Computed values

According to DFT-r2SCAN, Y₃Cu₄Ge₄ (Immm, No. 71) has a Tc assuming an effective Coulomb repulsion μ* of 0.10 of 0.00 K and a Tc assuming an effective Coulomb repulsion μ* of 0.16 of 0.00 K.

At the DFT-r2SCAN level, Ba₃SrO₄ (Cmmm, No. 65) shows a frequency of the highest phonon mode of 423 1/cm, a highest longitudinal-optic mode frequency at the Brillouin zone centre of 423 1/cm, a ⟨ωph⟩ of 171 1/cm, a Debye temp. (from avg. phonon frequency) of 328 K, a largest gap in the phonon spectrum of 0 1/cm and an energy of zero-point lattice vibrations of 31.8 meV per atom.

At the r2SCAN+U level, SrLaMnTaO₆ (Pc, No. 7) shows an average volume per atom of 13.3 A^3/atom.

According to DFT-r2SCAN, Ni₃PdSi₄ (P2₁/m, No. 11) (at 600 K) (remark: metallic, and in good metals electrons carry most of the heat; by r2SCAN, their part is 52 W/(m K) at 300 K; the lattice part leaves out scattering by electrons, so may be too high) has a κph ∥ a of 3.3 W/(m K), a lattice thermal conductivity along the b axis of 3.0 W/(m K) and a c-axis phonon thermal conductivity kph of 3.0 W/(m K).

At the DFT-r2SCAN level, InAl₃Sb₄ (P4̄3m, No. 215) shows a temperature derivative of the valence band maximum energy at 300 K without thermal expansion of 0.17 meV/K, a VBM ZPR (fixed lattice) of 21 meV and a VBM renormalization at 300 K without thermal expansion of 59 meV.

At the DFT-r2SCAN level, YPO₄ (P2₁/c, No. 14) shows a Fröhlich polaron constant α of conduction electrons of 4.38, an electron polaron binding energy of 287 meV and an averaged LO-phonon energy ELO of 62 meV.

According to DFT-r2SCAN, scheelite-type LuVO₄ has an axial thermal expansivity (1/a)(da/dT) at 300 K of 5.2 ppm/°C, a linear thermal expansion coefficient αb at 300 K of 5.2 ppm/°C and a linear thermal expansion coefficient along the c axis at 300 K of 9.8 ppm/°C. In the lab, LuVO4 (I41/amd) shows a linear thermal expansion coefficient of 3.6 10⁻⁶/K (in the basal plane, 298 to 1273 K, high-temperature powder XRD) and a linear thermal expansion coefficient of 11.8 10⁻⁶/K (along c, 298 to 1273 K, high-temperature powder XRD).

According to DFT-r2SCAN, BiHfIrO₆ (P3̄1c, No. 163) (at 300 K) has a κ_lat of 2.2 W/(m K), an isotope-pure lattice thermal conductivity (LTC) of 2.2 W/(m K), a lattice thermal conductivity at a grain size of 100 nm of 1.8 W/(m K), a phonon thermal diffusivity of 0.90 mm²/s, an isochoric heat capacity Cv of 2.47 MJ/(m³ K) and a specific-heat-weighted anharmonic phonon linewidth in percent of frequency of 2.8.

According to HSE06 + SOC, electrons in Y(SeO₄)F (C2/m, No. 12) has a thermopower at 300 K for a doping level of 1e+18 cm⁻³ of -478 μV/K, a thermopower at 300 K for a doping level of 1e+19 cm⁻³ of -284 μV/K, a thermopower at 300 K for a doping level of 1e+20 cm⁻³ of -124 μV/K and a thermopower at 300 K for a doping level of 1e+21 cm⁻³ of -60 μV/K.

According to DFT-r2SCAN, ErPdAl (Pnma) has a maximum phonon energy of 37 meV.

At the r2SCAN+rVV10 and r2SCAN level, Ba2CaBi2 (Cmc21) (remark: signs depend on the cell's orientation) shows a d15 of 3.3 pC/N, a d24 of -9.3 pC/N, a d31 of 1.9 pC/N, a d32 of -13.6 pC/N and a d33 of 16.4 pC/N.

According to HSE06 + SOC, electrons in Ag₂MgGeSe₄ (I4̄, No. 82) has a thermopower at 300 K for a doping level of 1e+18 cm⁻³ of -258 μV/K, a thermopower at 300 K for a doping level of 1e+19 cm⁻³ of -97 μV/K and a thermopower at 300 K for a doping level of 1e+20 cm⁻³ of -27 μV/K.

At the r2SCAN+U level, goethite (FeO(OH)) (Pnma) shows a per-axis rms displacement of Fe atoms from equilibrium at 0 K of 0.039 angstrom, a per-axis rms displacement of O atoms from equilibrium at 0 K of 0.055 angstrom and a per-axis rms displacement of H atoms from equilibrium at 0 K of 0.126 angstrom.

At the DFT-HSE06 level, Sr2La2O5 (Cmce) shows an optical permittivity ε_opt of 4.00, a refraction index of 2.00, a n_max − n_min of 0.059, an optical reflectivity at photon energies below Eg of 0.111 and an electronic polarizability of 17.1 Å³ per formula unit.

At the r2SCAN+rVV10 and r2SCAN level, SrSn₃S₄ (Pm, No. 6) shows an averaged LO-phonon energy ELO of 28 meV.

At the r2SCAN+U level, AlCrO3 (R-3) (at 300 K) shows a κ_lat of 33 W/(m K), an isotope-pure lattice thermal conductivity (LTC) of 33 W/(m K), a lattice thermal conductivity at a grain size of 100 nm of 17 W/(m K), a phonon thermal diffusivity of 11 mm²/s, an isochoric heat capacity Cv of 3.05 MJ/(m³ K) and a specific-heat-weighted anharmonic phonon linewidth in percent of frequency of 0.64.